Computed values

Mo2WNb [Pm, No. 6], -3% biaxial strain in the (001) plane; PBE; mean atomic volume 15.9 A^3/atom
Ge5SSe2Te2 [P1]; r2SCAN; mean atomic volume 25.4 A^3/atom
niobium digermanide [Pnma, No. 62]; PBE; mean atomic volume 17.3 A^3/atom
PbCuLiN2 [P-4m2, No. 115]; PBEsol; mean atomic volume 12.8 A^3/atom
PbGe2Te3 [P-3m1, No. 164], +1% biaxial strain in the (0001) plane; PBE; mean atomic volume 30.0 A^3/atom
wurtzite boron nitride; vdW-DF-cx; mean atomic volume 5.9 A^3/atom; vs experiment: BN (F-43m): volume 5.91 Å³/atom (diffraction)
Pb2Pd [I4/mcm, No. 140]; PBE; mean atomic volume 24.2 A^3/atom; vs experiment: volume 22.95 Å³/atom (diffraction)
MoVN2 [Pmm2]; PET-OMat-S (machine-learned potential); mean atomic volume 9.4 A^3/atom
one-dimensional long-period superstructure Cu3Pd [P4/mmm, No. 123]; MEAM (force field); mean atomic volume 12.0 A^3/atom; vs experiment: Cu3Pd (P4mm): volume 12.61 Å³/atom (diffraction)
VCoAsO6 [Cc, No. 9]; PBEsol; mean atomic volume 12.8 A^3/atom
Mo2NbN3 [P-6]; r2SCAN; mean atomic volume 11.0 A^3/atom
1T-titanium(IV) selenide [P-3m1, No. 164], at 2 GPa; r²SCAN+rVV10; mean atomic volume 20.9 A^3/atom; vs experiment: TiSe2 (P-3m1) at ambient pressure: volume 21.60 Å³/atom (diffraction)